Calculated properties

Ni2In3 (space group P-3m1), +2% biaxial strain in the (0001) plane by PBE => lowest optical phonon at the zone centre (negative if imaginary) 96.07 cm⁻¹
double perovskite strontium magnesium tungstate (space group I4/m), +1% uniaxial strain along [001] by r2SCAN => energy relative to the unstrained cell 0.660 meV/atom, uniaxial stress, positive in tension 1.898 GPa
tetragonal ordered In0.2Ga0.8P (space group I-4) by GW (G0W0 from PBE) => calculated band gap 2.1 eV
cubic perovskite barium titanate, at 2 GPa by PBE => volume 13 Å³/atom; vs experiment: BaTiO3 (Pm-3m) at ambient pressure: volume 13.14 Å³/atom (298 K, diffraction)